{"formula": "cubic Y4ZnTe3", "sg": "Pm-3m, No. 221", "xc": "r²SCAN+rVV10", "heat of formation [eV atom⁻¹]": -1.22}
{"formula": "rhombohedral Li2Cu2Si", "sg": "R-3m, No. 166", "xc": "DFT-r2SCAN", "ρ_calc [g/cm3]": 4.62, "energy relative to competing phases [meV per atom]": 17, "E_coh per atom [eV atom⁻¹]": 3.34, "DOS at the Fermi level [per eV per atom]": 0.21}
{"formula": "monoclinic CaTiF5", "sg": "C2/c, No. 15", "experiment": "volume 14.94 Å³/atom (293 K, diffraction)", "xc": "r²SCAN+U", "volume per atom [Å3/atom]": 14.9}
{"formula": "ScMn2Ga5", "sg": "I4/mmm", "case": "(114) surface", "xc": "DFT-r2SCAN", "workfunction [eV]": 4.30}
{"formula": "monoclinic LuMoO4", "sg": "C2/c, No. 15", "xc": "DFT-r2SCAN", "ρ_calc [g/cm3]": 7.87, "energy relative to competing phases [meV per atom]": 11, "E_coh per atom [eV atom⁻¹]": 6.41}
{"formula": "InAsSe", "sg": "Pbam", "xc": "DFT-HSE06", "computed E_g [eV]": 1.24}
{"formula": "cubic Zr3GaC", "sg": "Pm-3m, No. 221", "xc": "DFT-r2SCAN", "r.m.s. velocity on the Fermi surface [10⁵ m/s]": 4.40, "plasma frequency for light polarized along a [eV]": 3.42, "plasma frequency along the b axis [eV]": 3.42, "plasma energy along the c direction [eV]": 3.42}
{"formula": "orthorhombic LiLaNi", "sg": "Cmcm, No. 63", "xc": "DFT-r2SCAN", "net magnetic moment μ [μB per atom]": 0.00}